Simulation summary

Q: What does r2SCAN give for wurtzite AlN:Mg (12.5% of cation sites) with compensating N vacancies (4.17% of N sites) (fully relaxed, single Al₄₂Mg₆N₄₆ SQS) (remark: not checked against measurements)?
A: The lattice constant a is 3.151 Å and the lattice parameter c is 5.010 Å.

Q: What does r2SCAN give for polar orthorhombic (Pca21) HfO2 with Sc on 18.8% of the cation sites and compensating vacancies on 4.69% of the O sites (stress-free, one quasi-random Hf26Sc6O61 cell) (remark: not checked against measurements; the polar phase is strongly distorted; a more distorted form of the stress-free polar phase is lower)?
A: The lattice constant a is 5.185 Å, the b is 5.049 Å and the lattice parameter c is 5.075 Å.

Q: What does LDA give for zincblende Al₀.₆₇Sc₀.₃₃N with 2.08% B cation substitution (fully relaxed, single Al₃₁Sc₁₆BN₄₈ SQS) (remark: not checked against measurements)?
A: The lattice constant a is 4.480 Å.

Q: What does r2SCAN give for zinc blende AlN with Sc on 27.1% of the cation sites (stress-free, one quasi-random Al35Sc13N48 cell)?
A: The lattice constant a is 4.506 Å.

Q: What does r2SCAN give for cubic rocksalt (B1) ZnO with 50% cadmium substitution on the cation sublattice (fully relaxed, single Zn₂₄Cd₂₄O₄₈ SQS) (remark: not checked against measurements; an electronic state is unsure)?
A: The lattice constant a is 4.518 Å.

Task: estimate the r2SCAN result for a random zinc-blende Zn0.833Mg0.167Se alloy.
Answer: lattice constant a 5.714 Å, ⟨r_Mg-Se⟩, mean bond length 2.550 Å and ⟨r_Se-Zn⟩, mean bond length 2.460 Å

Q: What does PBEsol give for rutile TiO2 with 2 Ga for Ti and 1 O vacancy in 8 formula units (lowest arrangement found, (001) film at 0% biaxial strain, space group P1, the ideal rutile cell's axes a ≤ b) (remark: not checked against measurements)?
A: The a is 4.593 Å, the lattice constant b is 4.596 Å, the c is 2.968 Å, the V/Z is 31.32 Å^3 and the maximum angular distortion of the unit cell from 90° is 1.9 degrees.

Task: estimate the LDA result for the polar Pca2₁ phase of Hf₀.₅Zr₀.₅O₂ with 6.25 cat.% Yb and compensating vacancies on 1.56% of O sites (fully relaxed, single Hf₁₅Zr₁₅Yb₂O₆₃ SQS) (remark: not checked against measurements).
Answer: lattice constant a 5.203 Å, b 5.009 Å and lattice parameter c 5.038 Å

Task: estimate the r2SCAN+rVV10 result for an anatase cell of 16 TiO₂ units with Be occupying 1 of the Ti sites and 1 of the interstitial sites (lowest in energy of the arrangements tried, cell shape and volume relaxed, space group P1, parent anatase cell axes with a ≤ b) (remark: not checked against measurements).
Answer: a 3.772 Å, lattice constant b 3.779 Å, c 9.526 Å, V/Z 33.94 Å^3 and maximum angular distortion of the unit cell from 90° 0.1 degrees

Task: estimate the PBEsol result for wurtzite AlN with Mg on 8.33% of the cation sites and Si on 8.33% of the cation sites (stress-free, one quasi-random Al40Mg4Si4N48 cell) (remark: not checked against measurements).
Answer: lattice constant a 3.119 Å and lattice parameter c 4.993 Å

Task: estimate the RPBE result for Heusler InAg₂Li.
Answer: a 6.744 Å
Experimentally, it has a = 6.57 Å (290 K, X-ray powder diffraction).

Task: estimate the PBEsol result for the polar Pca2₁ phase of ZrO₂ with 12.5 cat.% La and compensating vacancies on 3.12% of O sites ((001) film, +2% biaxial strain, one Zr₂₈La₄O₆₂ SQS) (remark: not checked against measurements; the polar phase is strongly distorted).
Answer: lattice constant a 5.362 Å, b 5.230 Å and lattice parameter c 5.120 Å

Task: estimate the r2SCAN result for layered hexagonal phase of GaN with a scandium cation fraction of 45.8%, constrained to stay flat (fully relaxed, single Ga₂₆Sc₂₂N₄₈ SQS).
Answer: lattice constant a 3.510 Å and lattice parameter c 4.526 Å

Task: estimate the PBEsol result for Ge-doped, O-deficient polar orthorhombic Pca2_1 Hf₀.₅Zr₀.₅O₂ with Ge on 3.12% of cation sites and uncompensated vacancies on 3.12% of O sites (fully relaxed, single Zr₁₆Hf₁₅GeO₆₂ SQS) (remark: not checked against measurements).
Answer: lattice constant a 5.249 Å, b 5.028 Å and lattice parameter c 5.067 Å

Q: What does LDA give for (Zn, O)-codoped zb-Al₀.₇₅Sc₀.₂₅N (Zn on 2.08% of cation sites, O on 2.08% of anion sites) (fully relaxed, single Al₃₅Sc₁₂ZnN₄₇O SQS) (remark: not checked against measurements)?
A: The lattice constant a is 4.460 Å.

Task: estimate the r2SCAN+rVV10 result for BaTiO₃ perovskite ((111) film at +2% biaxial strain, space group Cm, pseudocubic axes a ≤ b ≤ c) (remark: not checked against measurements).
Answer: a 4.037 Å, lattice constant b 4.059 Å, c 4.059 Å, V/Z 66.48 Å^3, mean interoctahedral B–X–B bond angle 170.2 degrees and maximum angular distortion of the unit cell from 90° 1.1 degrees

Q: What does r2SCAN+rVV10 give for the polar Pca2₁ phase of ZrO₂ with 6.25 cat.% Gd and compensating vacancies on 1.56% of O sites ((111) film, -1% biaxial strain, one Zr₃₀Gd₂O₆₃ SQS) (remark: not checked against measurements)?
A: The lattice constant a is 5.250 Å, the b is 5.068 Å and the lattice parameter c is 5.124 Å.

Q: What does r2SCAN give for hexagonal Ta₅N₆ (space group P6₃/mcm)?
A: The a is 5.186 Å and the c is 10.420 Å.
In the lab, it shows a = 5.213, c = 10.426 Å (hexagonal).

Task: estimate the PBEsol result for Li3Pb (space group Fm-3m).
Answer: a 6.618 Å
In experiments on it, a = 6.687 Å (295 K, X-ray diffraction).

Task: estimate the PBEsol result for Zn-Zr co-doped wurtzite AlN with 8.33% Zn and 8.33% Zr on the cation sites ((0001) film, -2% biaxial strain, one Al₄₀Zn₄Zr₄N₄₈ SQS) (remark: not checked against measurements).
Answer: lattice constant a 3.108 Å and lattice parameter c 5.090 Å

Q: What does LDA give for rs-GaN doped with 2.08 cation% Zn and 2.08 anion% O (fully relaxed, single Ga₄₇ZnN₄₇O SQS) (remark: not checked against measurements)?
A: The lattice constant a is 4.185 Å.

Q: What does PBEsol give for the layered Ruddlesden-Popper perovskite Sr₂TiO₄ ((001) film clamped to the lattice of LaNiO3, space group I4/mmm, the ideal Ruddlesden-Popper cell's axes a ≤ b) (remark: not checked against measurements)?
A: The a is 3.796 Å, the lattice constant b is 3.796 Å, the c is 12.668 Å, the V/Z is 91.25 Å^3 and the mean interoctahedral B–X–B bond angle is 180.0 degrees.

Task: estimate the HSE06 result for Sr-Hf co-doped wurtzite AlN with 25% Sr and 25% Hf on the cation sites (fully relaxed, single Al₂₄Sr₁₂Hf₁₂N₄₈ SQS) (remark: not checked against measurements).
Answer: lattice constant a 3.457 Å and lattice parameter c 5.270 Å

Task: estimate the LDA result for zincblende Al₀.₆₇Sc₀.₃₃N with 50% Ga cation substitution (fully relaxed, single Ga₂₄Sc₁₆Al₈N₄₈ SQS).
Answer: lattice constant a 4.553 Å

Q: What does r2SCAN give for trigonal Cu₃P (space group P3̄m1) (remark: the lattice has imaginary phonons at 295 K in one or more functionals)?
A: The a is 3.999 Å and the c is 7.256 Å.
In experiments on Cu3P (P-3m1), a = 4.092, c = 7.186 Å (high-temperature hexagonal, modification stable above 550 C).

Q: What does PBEsol give for a rutile TiO₂ supercell (8 formula units) with 1 Dy and 1 Ta substituting for Ti atoms (space group Cm, lowest-energy configuration sampled, fully relaxed at zero pressure, a ≤ b in the parent rutile frame) (remark: not checked against measurements)?
A: The a is 4.704 Å, the lattice constant b is 4.704 Å, the c is 3.027 Å, the V/Z is 33.47 Å^3 and the maximum angular distortion of the unit cell from 90° is 2.1 degrees.

Q: What does r2SCAN+rVV10 give for the polar Pca2₁ phase of Hf₀.₅Zr₀.₅O₂ with 3.12 cat.% Sr and compensating vacancies on 1.56% of O sites ((111) film, -3% biaxial strain, one Zr₁₆Hf₁₅SrO₆₃ SQS) (remark: not checked against measurements)?
A: The lattice constant a is 5.194 Å, the b is 4.995 Å and the lattice parameter c is 5.036 Å.

Task: estimate the RPBE result for α-Zr (space group P6₃/mmc).
Answer: a 3.260 Å and c 5.208 Å
In the lab, it shows a = 3.232, c = 5.148 Å (α).

Q: What does r2SCAN+rVV10 give for rs-GaN with 6.25% Hf and 2.08% charge-compensating vacancies on the cation sites (fully relaxed, single Ga₄₄Hf₃N₄₈ SQS) (remark: not checked against measurements)?
A: The lattice constant a is 4.238 Å.

Q: What does PBEsol give for a rutile TiO₂ supercell (8 formula units) with 4 In and 4 Ta substituting for Ti atoms (lowest-energy config. found, stress = 0, SG P4̄21m, ideal rutile axes a ≤ b) (remark: not checked against measurements)?
A: The a is 4.788 Å, the lattice constant b is 4.788 Å, the c is 3.214 Å and the V/Z is 36.85 Å^3.

Q: What does LDA give for the polar Pca2₁ phase of ZrO₂ with 12.5 cat.% Sc and compensating vacancies on 3.12% of O sites (fully relaxed, single Zr₂₈Sc₄O₆₂ SQS) (remark: not checked against measurements; the polar phase is strongly distorted)?
A: The lattice constant a is 5.148 Å, the b is 5.025 Å and the lattice parameter c is 5.049 Å.

Q: What does PBEsol give for perovskite CaTiO₃ with 2 substitutional N_O and 1 V_O in 8 formula units (stress-free P1 cell, most stable ordering found, pseudocubic frame with a ≤ b ≤ c) (remark: not checked against measurements)?
A: The a is 3.811 Å, the lattice constant b is 3.812 Å, the c is 3.826 Å, the V/Z is 55.57 Å^3, the mean interoctahedral B–X–B bond angle is 154.2 degrees and the maximum angular distortion of the unit cell from 90° is 0.7 degrees.